First-principles data

Crystal & Symmetry & Case & Theory & Remark & Result & experimental value \\
\hline
tetragonal ordered CdS0.2Se0.8 & I-4m2, tetragonal & - & r2SCAN & - & a 4.302 Å; lattice constant c 30.38 Å & - \\
HfNbSn2S8 & - & neutral Sn vacancy (site 2 of 2) in a sheet, 36-atom cell, from the pure elements & r2SCAN+D3(BJ)-ATM & - & E_form 3.64 eV & - \\
monoclinic In5N2As2Sb & Cm, monoclinic & neutral arsenic vacancy (V_As) (site 2 of 2), 30-atom cell & LDA & - & density of states within about 0.4 eV of the Fermi energy 0.156 states/eV per atom & - \\
D019 Fe3Sn & - & tungsten on the iron site (W_Fe), 1 in 18 & PBEsol & - & density of states within about 0.4 eV of the Fermi energy 0.783 states/eV per atom; spin polarisation near the Fermi level -21.41 %; M_tot per cell 37.53 μB; maximum atom-resolved spin moment 2.352 μB & - \\
(100)-oriented tetragonal YNi2Al2 surface & I4/mmm, tetragonal & 3.9 Å film & PET-OMat-S (machine-learned potential) & - & E_surf 1.49 J m⁻² & - \\
TiFe4Au & F-43m & W substituting for Ti, 1 in 4 & PBEsol & doubtful & density of states within about 0.4 eV of the Fermi energy 0.918 states/eV per atom; spin polarisation near the Fermi level -17.41 %; M_tot per cell 24.93 μB; maximum atom-resolved spin moment 1.812 μB & - \\
(100)-oriented tetragonal SrCaNb2O6 surface & I-42m, tetragonal & 5.6 Å film & PBEsol & - & E_surf 1.27 J m⁻² & - \\
Rh3Si & I4/mcm & In substituting for Si, 1 in 8 & HSE06 & - & density of states within about 0.4 eV of the Fermi energy 0.572 states/eV per atom & - \\
davemaoite (CaSiO3) & Pm-3m, cubic & niobium on the calcium site (Nb_Ca), 1 in 8 & r2SCAN & doubtful: the run may have ended in a false, metastable or unconverged electronic or spin state & energy of substitution 7.75 eV & - \\
monoclinic ZrSe3 & P21/m, monoclinic & - & r2SCAN+rVV10 & - & a 5.439 Å; b-axis lattice constant 3.763 Å; lattice constant c 9.491 Å & a = 5.415, b = 3.753, c = 9.473 Å (295 K, powder X-ray diffraction, on the paper's own axes) \\
(100)-oriented tetragonal Hf2PtSi2 surface & P4/mbm, tetragonal & 9.5 Å film & r2SCAN+SOC & - & theoretical E_g 0.00 eV & - \\
rhombohedral SrBi2O4 & R-3m, rhombohedral & 2D sheet, 1 layer & HSE06+D3 & - & mean nearest-neighbor separation 2.160 Å; vertical distance between the top and bottom atoms 6.284 Å; a 3.952 Å & - \\
monoclinic InAl4As2Sb3 & Cm, monoclinic & neutral aluminum vacancy (V_Al) (site 4 of 4), 30-atom cell, from the pure elements & HSE06 & doubtful: it includes the strain energy of another functional's geometry & E_form 3.68 eV & - \\
rhombohedral Rb2ScAgF6 & R-3, rhombohedral & manganese on the scandium site (Mn_Sc), 1 in 4 & r2SCANh & doubtful & theoretical widest band gap in the vicinity of the Fermi level 1.916 eV & - \\
(010)-oriented monoclinic Sr2PbSnO6 surface & P21/c, monoclinic & 8.8 Å film & PBEsol & - & ionization potential 6.05 eV & - \\
rhombohedral Cu2NbVO6 & R3, rhombohedral & - & r2SCAN & doubtful & average electron effective mass 2.16 m0 & - \\
trigonal HgMg2S2Te & P3m1, trigonal & - & AK13 & - & average electron effective mass 0.31 m0 & - \\
(110)-oriented cubic VCrMnGe surface & F-43m, cubic & 4.1 Å film & r2SCAN & doubtful & density of states within about 0.2 eV of the Fermi energy 0.497 states/eV per atom; spin polarisation near the Fermi level -12.57 %; maximum atom-resolved spin moment 3.310 μB & - \\
Ca2Pd2Ga & C2/c & (010) surface, 5.6 Å film & PBEsol & - & density of states within about 0.2 eV of the Fermi energy 0.574 states/eV per atom & - \\
1T-SnS2 & - & cobalt on the tin site (Co_Sn), 1 in 9 & LDA & doubtful: it includes the strain energy of another functional's geometry & energy of substitution 0.46 eV & - \\
LaSc2Ga2 & I4/mmm & (100) surface, 8.8 Å film & rMS-RPBEl & - & workfunction 2.86 eV & - \\
orthorhombic NbMo2Pt & Ama2, orthorhombic & - & HSE06 & - & theoretical E_g 0.00 eV & - \\
(001)-oriented orthorhombic Mg2LaY2 surface & Cmcm, orthorhombic & 11.0 Å film & vdW-DF-C09 & doubtful: it includes the strain energy of another functional's geometry & E_surf 1.13 J m⁻² & - \\
rhombohedral HfTa2VC3 & R3m, rhombohedral & neutral tantalum vacancy (Vac_Ta) (site 1 of 2), 28-atom cell & r2SCAN+SOC & - & density of states within about 0.4 eV of the Fermi energy 0.440 states/eV per atom & - \\
rhombohedral Li2NbOsO6 & R-3, rhombohedral & tellurium on the osmium site (Te_Os), 1 in 4 & PBEsol & not the ground state & density of states within about 0.4 eV of the Fermi energy 0.257 states/eV per atom; spin polarisation near the Fermi level 0.74 %; M_tot per cell 6.994 μB; maximum atom-resolved spin moment 0.959 μB & - \\
(001)-oriented tetragonal Li2O surface & P42/mnm, tetragonal & 10.7 Å film & sX-LDA & - & theoretical direct band gap 4.134 eV & - \\
monoclinic Pb3SeTe2 & C2/c, monoclinic & - & LDA & - & atomic volume 31.4 Å^3/atom & - \\
(001)-oriented tetragonal BeTl2GeTe4 surface & I-42m, tetragonal & 9.8 Å film & PBEsol & - & electron affinity (EA) 4.63 eV & - \\
Hf3ZrS2Se6 & Pm & - & r2SCAN+D3(BJ) & - & E_f -1.64 eV atom⁻¹ & - \\
monoclinic MgSc2Br6 & C2/m, monoclinic & 2D sheet, 1 layer & r2SCAN+D3(BJ) & - & workfunction 3.64 eV & - \\
TaSn3S4Se4 & Pm & sheet, 1 layer & HSE06+D3(BJ) & doubtful & workfunction 5.46 eV & - \\
HfCuSn & I4/mmm & Bi substituting for Sn, 1 in 10 & WC & doubtful: it includes the strain energy of another functional's geometry & energy of substitution 0.77 eV & - \\